Simulation summary

monoclinic indium gallium selenide (In5Ga3Se8) [Pm, #6], substitutional S impurity at the Se site (site 8 of 8), 6.25% S-doped by optB88-vdW (remark: doubtful: differences from other cells or methods may come from unequal k-meshes, smearings or other settings) => computed widest gap near the Fermi level 0.384 eV, computed gap between filled and empty levels 0.384 eV
wolframite-type scandium orthotantalate [P2/c, #13], substitutional Hf impurity at the Ta site, 1/4 substitution by r²SCAN+rVV10 => computed widest gap near the Fermi level 4.422 eV, computed gap between filled and empty levels 0.000 eV
monoclinic In2Ga2BAs5 [Cm, #8], neutral In-on-As antisite (site 1 of 5), cell size N_atoms = 50 by DD-PBE0 => computed widest gap near the Fermi level 0.207 eV, computed gap between filled and empty levels 0.000 eV, net spin moment of the cell 0.000 μB, largest spin moment on one atom 0.000 μB
monoclinic CaTiGeO5 [C2/c, #15], substitutional P impurity at the O site (next to 1 Ge), 1/20 substitution by HSE06 hybrid DFT => computed widest gap near the Fermi level 1.958 eV, computed gap between filled and empty levels 1.958 eV, net spin moment of the cell 1 μB, largest spin moment on one atom 0.389 μB
monoclinic dilithium peroxide [C2/m, #12] by RS-DDH => computed widest gap near the Fermi level 7.133 eV, computed gap between filled and empty levels 7.133 eV; vs expt.: LiO (P63/mmc): optical gap = 3.0 eV (powder, 295 K, UV/Vis diffuse reflectance)
orthorhombic scandium indium zinc selenide (ScInZnSe3) [Cmcm, #63] by WC => computed widest gap near the Fermi level 1.132 eV, computed gap between filled and empty levels 1.132 eV
rhombohedral KClF6 [R-3, #148] by HSE06 hybrid DFT => computed widest gap near the Fermi level 4.437 eV, computed gap between filled and empty levels 4.437 eV
SnHg3S4 [I-42m] by DFT-LDA => computed widest gap near the Fermi level 0.431 eV, computed gap between filled and empty levels 0.431 eV
chalcopyrite zinc silicon diarsenide [I-42d, #122], substitutional Mn impurity at the Zn site, 1/10 substitution by GGA-PBEsol => computed widest gap near the Fermi level 0.620 eV, computed gap between filled and empty levels 0.620 eV; vs expt.: undoped ZnSiAs2 (I-42d): band gap = 1.74 eV (experimental pseudodirect gap quoted from Landolt-Börnstein)
cubic cesium hexachloroselenate(IV) [Fm-3m, #225] by DD-r²SCANH => computed widest gap near the Fermi level 4.811 eV, computed gap between filled and empty levels 4.811 eV
In4S3Se3 [Cm] by HSE06 hybrid DFT => computed widest gap near the Fermi level 1.790 eV, computed gap between filled and empty levels 1.790 eV
rhombohedral scandium zinc aluminum oxide (ScZn3AlO6) [R3m, #160] by HSE06 hybrid DFT => computed widest gap near the Fermi level 3.886 eV, computed gap between filled and empty levels 3.886 eV
α-V2O5 [Pmmn] by TASK => computed widest gap near the Fermi level 2.565 eV, computed gap between filled and empty levels 2.565 eV; vs expt.: optical gap = 2.38 eV (orthorhombic layered (Pmmn), optical reflectance)
orthorhombic Hg5O4Cl2 [Ibam, #72], neutral missing Hg atom (site 3 of 3), cell size N_atoms = 44 by PBE0-1/3 (remark: doubtful) => computed widest gap near the Fermi level 2.105 eV
hexagonal tungstia [P6/mmm, #191], substitutional Si impurity at the O site (site 1 of 2), 5.56% Si-doped by HSE06 hybrid DFT (remark: doubtful: the cell isn't fully relaxed) => computed widest gap near the Fermi level 1.144 eV, computed gap between filled and empty levels 0.000 eV; vs expt.: WO3 (hexagonal, P6/mmm): band gap = 2.74 eV (nanostructure, UV-vis diffuse reflectance)
La3NTe3 [C2/m] by r²SCAN+D3(BJ)-ATM => computed widest gap near the Fermi level 1.440 eV, computed gap between filled and empty levels 1.440 eV